Benchmark for C7H7Cl2NO2S (P-1)

Volume: calculated: r2SCAN+rVV10 11.08 Å³/atom | lab: 12.02 Å³/atom (299 K, diffraction); 11.86 Å³/atom (299 K, diffraction); 12.01 Å³/atom (299 K, diffraction)